{"formula": "WMo3S2Se6", "sg": "Cm", "xc": "PBE+D3(BJ)", "remark": "doubtful", "CBM effective mass [m₀]": 0.53}
{"formula": "Ga8P7Sb", "sg": "Cm", "case": "+1.5% uniaxial strain along [010]", "xc": "GLLB-SC", "hole conductivity effective mass (directional harmonic mean) [m₀]": 0.237}
{"formula": "ordered Ga₀.₅Al₀.₅N", "sg": "P3m1", "case": "-0.8% isotropic strain within the (0001) plane", "xc": "DFT (PBE)", "(0001) out-of-plane strain [%]": 0.376}
{"formula": "Nb₈Ni₂SiSn", "sg": "P422", "case": "+2.25% isotropic strain within the (110) plane", "xc": "DFT (PBE)", "mean density of states in a window of roughly ±0.4 eV centred on E_F [states/eV per atom]": 0.941}
{"formula": "Co₄Fe₅Pd", "sg": "P4/mmm", "case": "(001) in-plane biaxial strain of +2%, no out-of-plane cell relaxation", "xc": "DFT (PBE)", "mean distance to the closest neighbouring atom [Å]": 2.507, "minimum first-shell coordination distance d_min of Pd [Å]": 2.725, "maximum distance from Pd to its first-shell neighbors [Å]": 2.853}
{"formula": "Ba2ZrPbO6", "sg": "P4/mmm", "xc": "HSE06@PBE", "calculated E_gap [eV]": 1.29}
{"formula": "4H-SiC", "sg": "P63mc", "case": "+2% biaxial strain in the (11-20) plane, other dimensions held", "xc": "GW (G0W0@PBE)", "calculated E_gap [eV]": 2.86, "experiment": "unstrained SiC (4H, P63mc): band gap = 3.3 eV (indirect)"}
{"formula": "willemite-II Si3N4", "sg": "I-43d", "case": "at 16 GPa", "xc": "r2SCAN meta-GGA", "remark": "without LO-TO splitting", "top zone-centre optical mode [1/cm]": 1008, "experiment": "Si3N4 (P63/m) at ambient pressure: highest zone-centre phonon = 1047 cm⁻¹ (Raman)"}
{"formula": "strontium disilicide", "sg": "Pnma", "xc": "optB88-vdW", "CBM effective mass [m₀]": 0.35}
{"formula": "GeRb₂Se₃", "sg": "C2/m", "case": "+1.5% isotropic strain within the (001) plane", "xc": "PBE0@PBE", "calculated E_gap [eV]": 3.17}
{"formula": "FeO₂Zn", "sg": "P4/mmm", "xc": "DFT-LDA", "heat of formation [eV per atom]": -1.27}
{"formula": "AuZn₂", "sg": "Fm3̄m", "case": "in the unit cell of AuAl₂", "xc": "DFT (PBEsol)", "mean density of states in a window of roughly ±0.2 eV centred on E_F [states/eV per atom]": 0.358, "average band velocity magnitude at E_F [10⁵ m/s]": 11.40, "elastic constant C11 [GPa]": 90.64, "elastic constant C12 [GPa]": 92.31, "elastic constant C44 [GPa]": -0.15}
{"formula": "ordered Ta₀.₂₅Nb₀.₇₅C", "sg": "Pmm2", "xc": "PET-MAD-S 1.6 (machine-learned potential)", "heat of formation [eV per atom]": -0.60}
{"formula": "LiNaNbO₆Ta", "sg": "R3", "xc": "RPBE", "calculated E_gap [eV]": 4.25}
{"formula": "WPt", "sg": "P4/nmm", "xc": "PET-OMat-S (machine-learned potential)", "V/N [Å³ per atom]": 15.8}
{"formula": "HfO₆RuSr₂", "sg": "I4/m", "xc": "MACE-MPA-0 (machine-learned potential)", "lowest ω_opt(Γ) (< 0 if imaginary) [1/cm]": -36.21}